Simulation summary

Cs6Ag3Ta2SbTe8Se4 (Fddd) by HSE06 => calculated direct gap E_g^dir 0.71 eV, calculated energy gap including spin-orbit interaction 0.67 eV
Zn3SeS2 (Imm2), start: r²SCAN by GW (G0W0@r2SCAN) => calculated VBM–CBM gap 3.27 eV
LiCaB9(100) (C2/m) by r2SCAN => surface energy γ 2.09 J m⁻²
delafossite CuCoO2 by r2SCAN+U => formation energy from the elements -1.05 eV atom⁻¹
celsian (barium aluminosilicate) by PBEsol => volume 14.2 Å^3/atom; vs observed: BaAl2Si2O8 (P21/c): volume 14.35 Å³/atom (diffraction)
Tl2S (P-3m1) by r2SCAN+rVV10 => formation energy from the elements -0.40 eV atom⁻¹; vs observed: Tl2S (R-3): formation enthalpy -97.1 kJ/mol, or -0.335 eV/atom (298 K)
K2ZnZrSe3S (Cm) by r2SCAN+rVV10 => calculated VBM–CBM gap 0.93 eV
LiSc2Ti2N5 (P42/n) by HSE06 => magnetic moment per atom 0.00 Bohr magnetons per atom
CsCaGeTe3(0001) (P-31m) by HSE06, as a correction to r2SCAN+rVV10 => ionisation energy calculated with HSE06 2.76 eV, EA (HSE06, most stable surface) 0.45 eV
Na2CrO4 (R-3), (02-21) surface, no spin by r2SCAN+U => surface energy γ 0.40 J m⁻²
Lu2O(CO3)2(121) (P42/m) by r2SCAN+rVV10 => surface energy γ 0.63 J m⁻²
Nb6O(100) (C2/m) by r2SCAN => E_vac − E_F 4.39 eV
Sr4SiTeSe (Cc) by G0W0 with spin-orbit coupling => calculated VBM–CBM gap 1.83 eV
La2Rh (R-3m) by r2SCAN => elastic shear modulus 13 GPa, Young's modulus of elasticity 34 GPa
Pb21BiV6O28(PO4)7 (R3) by HSE06 => calculated VBM–CBM gap 3.07 eV
KHf2N3(0001) (P-3m1) by r2SCAN (remark: may be polar) => surface energy γ 2.10 J m⁻²